Compound; Symmetry; Theory; Magnetic moment per atom [μB per atom]; measured
Heusler Co₂FeGe; Fm3̄m, #225; r2SCAN+rVV10; 1.50; net moment = 1.44 μB/atom
lacunar spinel GaV₄Se₈; F4̄3m, #216; r2SCAN+D3; 0.38; GaV4Se8 (rhombohedral distorted lacunar spinel, R3m): saturation moment per atom = 0.06538 μB (1.8 K, SQUID magnetometry)